Benchmark for Cs2AgCl3 (Pnma)

### Volume
| source | value | notes |
|---|---|---|
| r²SCAN+rVV10 | 33.67 Å³/atom | calculated |
| lab | 34.51 Å³/atom | diffraction |